FeAlF5 (Immm) was studied in r²SCAN+U, where its volume equals 11.8 Å³/atom. Experimentally, FeAlF5 (Immm) has a volume of 11.71 Å³/atom (diffraction).

Within HSE06, LuZn3GaO6 (R3m) is found to have a net moment of 0.00 μB/atom.

Within r2SCAN, In2Ga4O9 (C2/m) is found to have a bulk modulus of 162 GPa.

Within Boltzmann equation in the hybrid HSE06, MgSnN2 (Pna21) is found to have a share of the lattice thermal conductivity that is tunnelling between modes at 300 K by the Boltzmann equation in HSE06 of 0.20 %, a ratio of the best direction's lattice thermal conductivity to the worst's at 300 K by the Boltzmann equation in HSE06 of 1.09, a lattice thermal conductivity in its worst direction at 300 K by the Boltzmann equation in HSE06 of 44.81 W/(m K), a mean width of the phonons, as a share of their frequency, at 300 K by the Boltzmann equation in HSE06 of 0.36 %, a mean lattice thermal conductivity at 300 K by the Boltzmann equation in HSE06 of 46.67 W/(m K) and a mean lattice thermal conductivity in HSE06 at 300 K in grains of 20 nm of 5.7 W/(m K).

Mn2CoSn (Imm2) was studied in r2SCAN, where its density equals 7.91 g/cm³, its energy above competing phases equals 142 meV/atom, its cohesive energy equals 3.64 eV/atom and its states at Fermi level equals 0.56 per eV per atom.

Within r²SCAN+rVV10, MgCdZn2Se4 (I-4) is found to have a volume of 24.7 Å³/atom.

Within r²SCAN+rVV10, BiRhO3 (Pnma) is found to have a bulk modulus of 200 GPa.

Sr3GeO5 (I4cm) was studied in r²SCAN+rVV10, averaged at 300 K, where its mean hole mass equals 2.01 mₑ.